First-principles data

Y<sub>3</sub>CoZn<sub>2</sub> in P4/mmm, under 1 GPa; SevenNet-0 (machine-learned potential); V/N 21 Å³/atom
Ir<sub>7</sub>Pt in Fmm2, ε_[001] = +1.5%, uniaxial; PET-OMAD-S (machine-learned potential); V/N 14 Å³/atom
SrMgIn<sub>2</sub>Ga<sub>2</sub> in P-3m1; PET-OMat-S (machine-learned potential); V/N 25 Å³/atom
C40 CrSi<sub>2</sub> in P6<sub>2</sub>22, biaxial ε<sub>∥</sub> = +0.75%, (0001) plane; PET-MAD-S 1.6 (machine-learned potential); V/N 12 Å³/atom; vs expt.: unstrained CrSi2 (P6422): volume = 12.02 Å³/atom (diffraction)
Cd<sub>2</sub>Zn<sub>2</sub>Se<sub>3</sub>Te in P3m1; PET-OMat-S (machine-learned potential); V/N 28 Å³/atom
Ag<sub>6</sub>ZnGa in P4/mmm; DFT (r2SCAN); V/N 17 Å³/atom
HfZr<sub>2</sub>S<sub>4</sub>Se<sub>2</sub> in P-3m1; rev-vdW-DF2; V/N 23 Å³/atom
LiBa<sub>2</sub>Fe<sub>2</sub>N<sub>3</sub> in C2/c; hybrid DFT (HSE06); V/N 18 Å³/atom
HfCr<sub>2</sub>In in P4/mmm; DFT-PBEsol (remark: not the ground state); V/N 16 Å³/atom
InNbPt<sub>2</sub> in P4/mmm; DFT (r2SCAN); V/N 17 Å³/atom
PbRuO<sub>3</sub> in P2<sub>1</sub>/m, under 8 GPa; HSE06+D3; V/N 12 Å³/atom
PbBF<sub>5</sub> in Pmn2<sub>1</sub>; DFT (r2SCAN); V/N 12 Å³/atom
ZnS in P3m1, biaxial ε<sub>∥</sub> = +1%, (10-10) plane; DFT (r2SCAN); V/N 20 Å³/atom; vs expt.: unstrained ZnS (10-layer polytype, P63mc): volume = 19.76 Å³/atom (diffraction)
La3Pt2Ge2 in Immm; optPBE-vdW; V/N 26 Å³/atom
Hf<sub>2</sub>ZrSe<sub>4</sub>Te<sub>2</sub> in Cm; r²SCAN+D3(BJ); V/N 27 Å³/atom
C<sub>6</sub>H<sub>4</sub>S<sub>4</sub> in P2<sub>1</sub>/c; HSE06+D3(BJ); V/N 13 Å³/atom; vs expt.: volume = 13.96 Å³/atom (150 K, diffraction)
Pb<sub>4</sub>H<sub>8</sub>N<sub>2</sub>S<sub>2</sub> in C2/c; rVV10; V/N 16 Å³/atom
LiCuSO<sub>4</sub> in I-4; B1WC; V/N 12 Å³/atom
Ge<sub>2</sub>TeS<sub>3</sub> in C2, ε_[010] = +0.5%, uniaxial; DFT (r2SCAN); V/N 28 Å³/atom
NaCaLuH6 in P-6, +1.6% biaxial strain in the (11-20) plane; BEEF-vdW; V/N 11 Å³/atom
Cd<sub>4</sub>ZnSe<sub>5</sub> in I-4, biaxial ε<sub>∥</sub> = -2.4%, (001) plane; DFT (r2SCAN); V/N 27 Å³/atom
In<sub>3</sub>Ga<sub>4</sub>P<sub>4</sub>As<sub>3</sub> in R3m, biaxial ε<sub>∥</sub> = -1.5%, (0001) plane; hybrid DFT (HSE06); V/N 23 Å³/atom
BaGe<sub>2</sub> in P6/mmm; DFT-PBEsol; V/N 27 Å³/atom; vs expt.: BaGe2 (I41/amd): volume = 27.93 Å³/atom (diffraction)
YCoGe<sub>2</sub> in Cmcm; MACE-MPA-0 (machine-learned potential); V/N 18 Å³/atom
dreyerite (BiVO<sub>4</sub>), biaxial ε<sub>∥</sub> = -1.6%, (100) plane; hybrid DFT (HSE06); V/N 14 Å³/atom; vs expt.: unstrained BiVO4 (I41/amd): volume = 14.63 Å³/atom (diffraction)
ZrRuSi<sub>4</sub>C<sub>6</sub> in Pmm2; MACE-MPA-0 (machine-learned potential); V/N 12 Å³/atom
C<sub>6</sub>H<sub>6</sub>N<sub>4</sub>O<sub>2</sub> in P-1; HSE06+D3; V/N 9 Å³/atom; vs expt.: volume = 9.31 Å³/atom (153 K, diffraction)
O in P4<sub>1</sub>2<sub>1</sub>2, under 6 GPa; PET-OMat-S+D3(BJ) (machine-learned potential); V/N 13 Å³/atom
CdCo<sub>3</sub>O<sub>4</sub> in R-3m; LDA+U; V/N 10 Å³/atom
AgPt7 in R-3m, at 2.5 GPa; DFT-PBEsol; V/N 15 Å³/atom
YbCl<sub>2</sub> in P-3m1; MACE-MPA-0+D3(BJ) (machine-learned potential); V/N 26 Å³/atom; vs expt.: YbCl2 (Pbca): volume = 25.61 Å³/atom (diffraction)
Fe<sub>4</sub>TiSi<sub>3</sub> in P4/mmm, biaxial ε<sub>∥</sub> = +1%, (001) plane; MACE-MPA-0 (machine-learned potential); V/N 11 Å³/atom